First-principles data

Formula	Symmetry	Case	Functional	Remark	Result	measured
AuCu3-type ScIn3	Pm-3m	-	PET-OMAD-S (machine-learned potential)	-	G_H 26.52 GPa; isotropic Young's modulus in the Voigt–Reuss–Hill (VRH) scheme 69.76 GPa; stiffness matrix element C11 95.53 GPa; stiffness matrix element C12 46.62 GPa; stiffness matrix element C44 27.99 GPa; Poisson's ratio (Hill) 0.315	-
In₆Sn	No. 12	-	MACE-MPA-0 (machine-learned potential)	doubtful: it relaxed to a cell whose proportions differ from the given one's by over 8%	G_H 3.65 GPa; isotropic Young's modulus in the Voigt–Reuss–Hill (VRH) scheme 10.53 GPa; Poisson's ratio (Hill) 0.444; longitudinal sound speed in the polycrystalline material 2.270 km s⁻¹; v_t (polycrystal) 0.721 km s⁻¹; Debye temperature from elastic constants 81.18 K	-
cubic rubidium tin iodide	-	-	PBEsol	-	G_H 7.75 GPa; isotropic Young's modulus in the Voigt–Reuss–Hill (VRH) scheme 20.30 GPa; stiffness matrix element C11 44.58 GPa; stiffness matrix element C12 4.47 GPa; stiffness matrix element C44 3.58 GPa; Poisson's ratio (Hill) 0.310	-
NiAgIn₂	No. 10	-	MACE-MPA-0 (machine-learned potential)	-	G_H 30.50 GPa; isotropic Young's modulus in the Voigt–Reuss–Hill (VRH) scheme 80.32 GPa; Poisson's ratio (Hill) 0.317; longitudinal sound speed in the polycrystalline material 3.758 km s⁻¹; v_t (polycrystal) 1.946 km s⁻¹; Debye temperature from elastic constants 237.2 K	-
greenockite (cadmium sulfide)	-	-	LDA	-	G_H 17.98 GPa; isotropic Young's modulus in the Voigt–Reuss–Hill (VRH) scheme 49.33 GPa; stiffness matrix element C11 88.93 GPa; stiffness matrix element C12 54.46 GPa; stiffness matrix element C13 47.39 GPa	shear modulus = 15 GPa (hexagonal, polycrystal, 293 K), Young's modulus = 45 GPa, C11 = 85.6 GPa, C12 = 52.08 GPa (wurtzite, single crystal, 300 K, adiabatic), C13 = 46.38 GPa (hexagonal, single crystal)
yttrium oxide (Y₂O₃)	No. 60	lattice fixed to that of In₂O₃	PBEsol	-	G_H 63.28 GPa; isotropic Young's modulus in the Voigt–Reuss–Hill (VRH) scheme 174.7 GPa	unstrained Y2O3 (Ia-3): shear modulus = 65.9 GPa (ceramic, dynamic elastic sphere resonance); unstrained Y2O3 (bixbyite, Ia-3): Young's modulus = 175 GPa
potassium hexabromoselenate (K₂SeBr₆)	No. 225	-	PET-OMAD-S (machine-learned potential)	-	G_H 6.88 GPa; isotropic Young's modulus in the Voigt–Reuss–Hill (VRH) scheme 17.77 GPa; stiffness matrix element C11 20.53 GPa; stiffness matrix element C12 11.06 GPa; stiffness matrix element C44 8.83 GPa; Poisson's ratio (Hill) 0.292	C11 = 23.2 GPa (Brillouin scattering / ultrasonics), C12 = 13.5 GPa (Brillouin scattering / ultrasonics), C44 = 9.3 GPa (Brillouin scattering / ultrasonics)
FeNi2	I4/mmm	-	EAM (force field)	-	G_H 140.1 GPa; isotropic Young's modulus in the Voigt–Reuss–Hill (VRH) scheme 359.7 GPa; stiffness matrix element C11 447.4 GPa; stiffness matrix element C12 106.0 GPa; stiffness matrix element C13 257.3 GPa; stiffness matrix element C33 393.6 GPa	-
KBiF4	R-3m	-	SevenNet-l3i5 (machine-learned potential)	-	G_H 20.64 GPa; isotropic Young's modulus in the Voigt–Reuss–Hill (VRH) scheme 53.17 GPa; stiffness matrix element C11 80.40 GPa; stiffness matrix element C12 40.82 GPa; stiffness matrix element C13 21.06 GPa; stiffness matrix element C33 59.74 GPa	-
PbSi4C5	I-4	-	PET-MAD-S 1.6 (machine-learned potential)	-	G_H 147.5 GPa; isotropic Young's modulus in the Voigt–Reuss–Hill (VRH) scheme 354.0 GPa; stiffness matrix element C11 361.1 GPa; stiffness matrix element C12 95.77 GPa; stiffness matrix element C13 129.9 GPa; stiffness matrix element C33 335.4 GPa	-
Mg₃SeTe₂	No. 156	-	PET-MAD-S 1.6 (machine-learned potential)	-	G_H 14.69 GPa; isotropic Young's modulus in the Voigt–Reuss–Hill (VRH) scheme 39.13 GPa; stiffness matrix element C11 62.34 GPa; stiffness matrix element C12 28.14 GPa; stiffness matrix element C13 24.89 GPa; stiffness matrix element C33 68.01 GPa	-
BiSb₃Se₂Te₄	No. 6	-	PET-MAD-S 1.6+D3(BJ) (machine-learned potential)	-	G_H 17.20 GPa; isotropic Young's modulus in the Voigt–Reuss–Hill (VRH) scheme 43.10 GPa; Poisson's ratio (Hill) 0.253	-
AlGa₂N₃	No. 156	-	MACE-MPA-0 (machine-learned potential)	-	G_H 100.5 GPa; isotropic Young's modulus in the Voigt–Reuss–Hill (VRH) scheme 249.8 GPa; stiffness matrix element C11 329.1 GPa; stiffness matrix element C12 93.37 GPa; stiffness matrix element C13 60.48 GPa; stiffness matrix element C33 369.3 GPa	-
AgInIr4O8	F-43m	-	SevenNet-0 (machine-learned potential)	-	G_H 9.82 GPa; isotropic Young's modulus in the Voigt–Reuss–Hill (VRH) scheme 28.63 GPa; stiffness matrix element C11 113.0 GPa; stiffness matrix element C12 109.5 GPa; stiffness matrix element C44 24.96 GPa	-
Zr₆BSnSi	No. 189	-	PET-OMat-S (machine-learned potential)	-	G_H 64.14 GPa; isotropic Young's modulus in the Voigt–Reuss–Hill (VRH) scheme 162.6 GPa; largest normal-mode wavenumber at the simulation cell's Brillouin-zone center 500.5 1/cm; total energy with respect to the P6̄-ordered phase 7.281 meV/atom	-
LaEuO₃	No. 156	-	MACE-MPA-0 (machine-learned potential)	-	G_H 36.05 GPa; isotropic Young's modulus in the Voigt–Reuss–Hill (VRH) scheme 96.72 GPa; stiffness matrix element C11 168.4 GPa; stiffness matrix element C12 95.92 GPa; stiffness matrix element C13 71.92 GPa; stiffness matrix element C33 121.7 GPa	-